{"formula": "hexagonal Zr₄InCdC₂ (zirconium indium cadmium carbide)", "sg": "P-6m2, hexagonal", "xc": "PET-MAD-S 1.6 (machine-learned potential)", "volume [Å³ per atom]": 18.4}
{"formula": "tetragonal Ni₃Al intermetallic", "sg": "I4/mmm, tetragonal", "xc": "LDA+SOC", "density of states within about 0.2 eV of the Fermi level [states/eV per atom]": 1.190}
{"formula": "monoclinic Pd₂Ni₃In₂ intermetallic", "sg": "C2/m, monoclinic", "xc": "GGA-PBEsol", "volume [Å³ per atom]": 14.1}
{"formula": "trigonal YGeTaO₆", "sg": "P-31c, trigonal", "xc": "SCAN+rVV10", "calculated band gap [eV]": 4.08}
{"formula": "tetragonal BaSr₃S₄ (barium strontium sulfide)", "sg": "P4/mmm, tetragonal", "xc": "SevenNet-l3i5 (machine-learned potential)", "volume [Å³ per atom]": 29.5}
{"formula": "Pt7GeSi6", "sg": "P4/mmm", "xc": "SevenNet-0 (machine-learned potential)", "remark": "doubtful: it relaxed to a cell whose proportions differ from the given one's by over 8%", "formation energy [eV per atom]": -0.34}
{"formula": "triclinic C₉H₅N", "sg": "P-1, triclinic", "case": "at 2 GPa", "xc": "rVV10", "volume [Å³ per atom]": 9.6, "measured": "C9H5N (P-1) at ambient pressure: volume = 11.57 Å³/atom (173 K, diffraction)"}
{"formula": "NaCl-type InP", "case": "(001)-plane biaxial strain: -0.5%", "xc": "PET-MAD-S 1.6 (machine-learned potential)", "energy relative to the unstrained cell [meV/atom]": 0.597, "mean in-plane stress, positive in tension [GPa]": -0.923}